DFT results

Q: What does HSE06 hybrid DFT give for magnesium hafnate (MgHfO<sub>3</sub>) [I4/mcm]?
A: The calculated smallest direct gap is 3.577 eV.

Task: estimate the DFT (PBEsol) result for rock-salt indium mononitride (remark: doubtful: the gap is so narrow that the bands may be crossed or inverted).
Answer: calculated smallest direct gap 0.949 eV
As measured, InN (P63mc) has a band gap of 0.7 eV (photoluminescence).

Task: estimate the r2SCAN meta-GGA result for GaInSTe [Pm] (+2.4% (001) biaxial strain, out-of-plane dimension fixed).
Answer: calculated smallest direct gap 1.192 eV

Q: What does B3LYP give for LiSbSe<sub>2</sub> [Cm]?
A: The calculated smallest direct gap is 0.745 eV.

Task: estimate the HSE06@PBE result for tetragonal diruthenium trisilicide (-3% axial strain in the [001] direction).
Answer: calculated smallest direct gap 0.696 eV
As measured, unstrained Ru2Si3 (tetragonal (high-temperature), P-4c2) has a band gap of 0.44 eV (high-temperature phase, from resistivity, resistivity vs temperature).

Q: What does WC give for zirconium(IV) silicate (ZrSiO<sub>4</sub>) [F-43m]?
A: The calculated smallest direct gap is 5.167 eV.

Task: estimate the B3PW91 result for SiGe [Imm2] (+2% (001) biaxial strain, out-of-plane dimension fixed).
Answer: calculated smallest direct gap 1.082 eV

Q: What does PBE0@PBE give for SnSi<sub>9</sub> [Imm2] (remark: doubtful: the step to a band edge, which was taken from another method's bands, may not hold here)?
A: The calculated smallest direct gap is 1.477 eV.

Q: What does DFT-LDA give for Ca5As3H [P63/mcm] (+2% biaxial strain in the (0001) plane)?
A: The calculated smallest direct gap is 0.251 eV.

Task: estimate the PBE0@PBE result for α-trisilicon tetranitride (-2.4% (0001) biaxial strain).
Answer: calculated smallest direct gap 7.356 eV
In experiments on unstrained Si3N4 (P31c), the optical gap is 5.6 eV (powder, diffuse reflectance edge).

Task: estimate the r2SCAN+D4 result for tellurium(II) bromide (TeBr<sub>2</sub>) [P4<sub>2</sub>/mnm] (constrained to the TeI<sub>2</sub> lattice).
Answer: calculated smallest direct gap 0.514 eV

Task: estimate the DFT (PBE) result for Ag3BS3 [R-3c] (remark: doubtful: the gap is so narrow that the bands may be crossed or inverted).
Answer: calculated smallest direct gap 0.037 eV